compound  symmetry  system  functional  remark  result  expt.
orthorhombic ordered TaW0.5Mo0.5Si4  Cmm2  -  r2SCAN meta-GGA  -  near-Fermi-level density of states (DOS, window half-width ≈ 0.4 eV) 0.230 states/eV per atom  -
TiAl3-type NbGa3  -  -  DFT (PBE)  -  near-Fermi-level density of states (DOS, window half-width ≈ 0.2 eV) 0.165 states/eV per atom; average electron speed at the Fermi level 3.345 10⁵ m/s; free-carrier plasma energy averaged over all directions 2.147 eV; intraband plasma energy for polarisation parallel to the basal plane 2.041 eV; bare c-axis plasma frequency ωp,c 2.345 eV; product of resistivity and electron mean free path, averaged over directions 47.98 10⁻¹⁶ Ω m²  -
marcasite iron ditelluride  -  -1% [010] uniaxial strain  DFT (PBE)  -  energy relative to the unstrained structure 1.439 meV per atom; uniaxial tensile stress (negative in compression) -2.173 GPa  -
tetragonal Ba2BiNbO6  P4/mmm  pressure: 7.5 GPa  SevenNet-0 (machine-learned potential)  -  cell volume per atom 15.4 Å³ per atom  -
tetragonal CoNiSi2  P4/mmm  -  DFT (PBEsol)  -  near-Fermi-level density of states (DOS, window half-width ≈ 0.2 eV) 0.526 states/eV per atom; average electron speed at the Fermi level 4.120 10⁵ m/s  -
orthorhombic ordered In0.5Al0.5P0.5Sb0.5  Pmm2  same cell size and shape as InGaPSb  DFT (PBEsol)  -  calculated bandgap energy 0.25 eV  -
tetragonal Hf2Ag  I4/mmm  -  DFT (PBE)  -  near-Fermi-level density of states (DOS, window half-width ≈ 0.2 eV) 0.411 states/eV per atom; average electron speed at the Fermi level 4.658 10⁵ m/s  -
rhombohedral ordered Hf0.4Ti0.6O2  R-3m  pressure: 15 GPa  DFT (PBE)  -  calculated min. direct gap 1.680 eV  -
orthorhombic CdPbH3F3  Pmmm  -  SevenNet-l3i5 (machine-learned potential)  -  cell volume per atom 19.8 Å³ per atom  -
15R-ZnS  R3m  -  DFT (PBE)  -  relative energy vs. the wurtzite polymorph -1.80 meV per atom  -
orthorhombic tantalum pentoxide  Pmmn  -2.25% [010] uniaxial strain  HSE06@PBE  -  calculated min. direct gap 4.890 eV  unstrained Ta2O5 (Amm2): band gap = 4.0 eV (powder, diffuse reflectance)
trigonal ordered Cd0.5Hg0.5S  P3m1  -1.2% (10-10) biaxial strain  DFT (PBEsol)  without LO-TO splitting  highest-frequency Γ mode without LO–TO splitting 295 1/cm  -
orthorhombic Ti3NiSi4  Pmc2_1  +1% (001) biaxial strain, out-of-plane dimension fixed  DFT (PBE)  -  avg. NN distance rNN 2.456 Å; shortest Si nearest-neighbour distance 2.397 Å; first-shell Si bond distance (max.) 2.802 Å  -
rhombohedral Pb3VMnO8  R3m  -  LDA+U  -  net magnetization 0.15 μ_B/atom  -
tetragonal SrLa2Cu2O6  I4/mmm  -3% [100] uniaxial strain  DFT (PBEsol)  -  cell volume per atom 12.9 Å³ per atom  -
rhombohedral Y3InN4  R-3m  -1.6% [0001] uniaxial strain  SevenNet-l3i5 (machine-learned potential)  -  cell volume per atom 14.2 Å³ per atom  -
orthorhombic CsPbSnBr5  Fmmm  -  DFT-LDA  -  effective mass of electrons 0.42 m0  -
cubic perovskite SrTaO3  Pm-3m  -  DFT (PBE)  without LO-TO splitting  highest-frequency Γ mode without LO–TO splitting 608 1/cm  -
monoclinic PbFe4O7  C2/c  -  PBE+U  -  cell volume per atom 15.5 Å³ per atom  -
rhombohedral HfTa2MoC4  R3m  +3% [1-100] uniaxial strain  SCAN  -  near-Fermi-level density of states (DOS, window half-width ≈ 0.2 eV) 0.325 states/eV per atom  -
LaLi2Al3  P6/mmm  -  DFT (PBEsol)  -  cell volume per atom 19.0 Å³ per atom  -
tetragonal ordered ZnS0.5Se0.5  P-4m2  +2.4% (110) biaxial strain  Stillinger-Weber (force field)  -  cell volume per atom 21.9 Å³ per atom  -
orthorhombic PtPd2  Immm  -  DFT-LDA  -  near-Fermi-level density of states (DOS, window half-width ≈ 0.2 eV) 1.905 states/eV per atom; average electron speed at the Fermi level 3.007 10⁵ m/s  -
orthorhombic TaV2CN2  Amm2  -  r2SCAN meta-GGA  -  near-Fermi-level density of states (DOS, window half-width ≈ 0.2 eV) 0.585 states/eV per atom  -